When Na2PdH4 (I4/mmm) is calculated with DFT (r2SCAN), the density is 2.87 g/cm³ and the cohesive energy is 2.54 eV/atom.
When intermetallic MnOsIrGa (F-43m) is calculated with r2SCAN with spin-orbit coupling, self-consistent, the self-consistent anisotropy constant K in r2SCAN is 17.00 MJ/m³ and the self-consistent anisotropy energy per magnetic atom in r2SCAN is 5.777 meV.
When Mn5Fe2S8 (P-42m) is calculated with DFT (r2SCAN), the calculated band gap is 0.25 eV.
When perovskite sodium zinc fluoride is calculated with DFT (r2SCAN), the formation energy is -2.77 eV per atom. Measurements on it find a formation enthalpy of -1344 kJ/mol (powder, 298 K, solution calorimetry in nitric acid).
When LiCrVF6 (lithium chromium vanadium fluoride) (P-31c) is calculated with r2SCAN+rVV10, the calculated least direct gap is 1.02 eV.
We ran DFT (r2SCAN) on Sr2Fe4O7N (Cc) and found that its density is 4.46 g/cm³, its energy above competing phases is 106 meV/atom and its cohesive energy is 5.21 eV/atom.
We ran r2SCANh on Fe2O(AsO4) (I41/amd) and found that its net magnetic moment is 0.00 μB per atom.
We ran DFT (r2SCAN) on Ca3SiN (Pm-3m) and found that its net magnetic moment is 0.12 μB per atom.
We ran DFT (r2SCAN) on Cs2MgI2Br2 (I4/mmm) and found that its formation energy is -1.76 eV per atom.
We ran DFT (PBE) on LuSbF6 (P21/m) and found that its volume is 13.6 Å³ per atom.
When ThRu2P2 (thorium ruthenium phosphide) (Pnma) is calculated with DFT (r2SCAN), the formation energy is -1.14 eV per atom.
We ran the Bethe-Salpeter equation (on r2SCAN's bands) on lithium trifluoroberyllate (LiBeF3) (P21/c) and found that its binding energy of the lowest singlet exciton by the Bethe-Salpeter equation is 1.916 eV, its height of the first bright exciton above the lowest singlet is 43 meV, its separation of the lowest singlet from the first that isn't dark is 43 meV, its total oscillator strength of the first bright exciton is 1.26 per nm³, its best-polarised oscillator strength of the first bright exciton is 3.8 per nm³ and its height of the lowest singlet exciton above the lowest triplet is 163.0 meV.
We ran r2SCAN+rVV10 on lutetium oxyfluoride (LuOF) (F-43m) and found that its net magnetic moment is 0.00 μB per atom.
When copper(I) perrhenate (CuReO4) (P-1) (spin polarization neglected) is calculated with DFT (r2SCAN), the density is 2.61 g/cm³ and the cohesive energy is 5.19 eV/atom. When CuReO4 (phase not stated) is measured, the density is 5.7 g/cm³.
We ran r2SCAN+rVV10 on NiMnSe2 (nickel manganese selenide) (Pmma) and found that its formation energy is -0.61 eV per atom.
We ran hybrid DFT (HSE06) on gold monoiodide (AuI) (P42/ncm) and found that its calculated least direct gap is 3.49 eV, its density is 6.65 g/cm³ and its energy above competing phases is -89 meV/atom. In the lab, AuI (P42/n) shows a density of 8.25 g/cm³.
When Cs3Mo3Se4 (cesium molybdenum selenide) (P63/m) is calculated with DFT (r2SCAN), the density is 4.37 g/cm³, the energy above competing phases is 46 meV/atom, the cohesive energy is 3.86 eV/atom and the states at Fermi level is 0.04 per eV per atom.
When Mg2RuB2 (magnesium ruthenium boride) (P4/mbm) is calculated with DFT (r2SCAN), the net magnetic moment is 0.00 μB per atom.
When MnFeO(PO4) (C2/c) is calculated with r2SCAN+U+rVV10, the net magnetic moment is 0.00 μB per atom.
We ran HSEsol on BeInAlTe4 (beryllium indium aluminum telluride) (I-4) and found that its volume is 29.5 Å³ per atom.
When Sn3ICl5 (Amm2) is calculated with optB86b-vdW, the formation energy is -1.08 eV per atom.
When CsFeUO5 (cesium iron uranium oxide) (P-3m1) is calculated with r2SCAN+U, the formation energy is -2.51 eV per atom.
We ran r2SCAN+U on MnVO3(PO4) (P1) and found that its volume is 11.5 Å³ per atom.
When K3CuF5 (potassium copper fluoride) (P-1) is calculated with DFT (r2SCAN), the density is 3.11 g/cm³ and the cohesive energy is 3.81 eV/atom.
We ran DFT (PBE) on ScFeCo2B2 (Cmmm) and found that its largest atomic moment is 1.02 μB, its magnetisation is 0.23 T, its size of the spin polarisation at Fermi level is 47 % and its lead of parallel spins over the best other order is 8 meV per magnetic atom.
When LiSnN (P3m1) is calculated with vdW-DF-cx, the calculated least direct gap is 1.61 eV.
We ran DFT (r2SCAN) on alpha-quartz silicon dioxide and found that its volume is 12.6 Å³ per atom. In the lab, it shows a volume of 12.56 Å³/atom (diffraction).
When intermetallic Hf6CoIn (P4/mmm) is calculated with DFT (r2SCAN), the largest atomic moment is 1.42 μB, the magnetisation is 0.08 T, the size of the spin polarisation at Fermi level is 8 % and the lead of parallel spins over the best other order is 0.0 meV per magnetic atom.
We ran DD-r2SCANH with spin-orbit coupling on MgZn4Te5 (magnesium zinc telluride) (I-4) and found that its calculated band gap is 2.57 eV.
We ran r2SCAN+rVV10 on ScGeF5 (Ama2) and found that its bulk modulus is 35 GPa.
When intermetallic LiIrPtZn (I4/mmm) is calculated with r2SCAN+rVV10, the formation energy is -0.29 eV per atom.
When CuMn4Ti3O12 (copper manganese titanium oxide) (P1) is calculated with DFT (r2SCAN) (remark: the magnetic order is undecided), the largest atomic moment is 4.00 μB, the magnetisation is 0.00 T, the size of the spin polarisation at Fermi level is 0.0 % and the lead of parallel spins over the best other order is -32.3 meV per magnetic atom.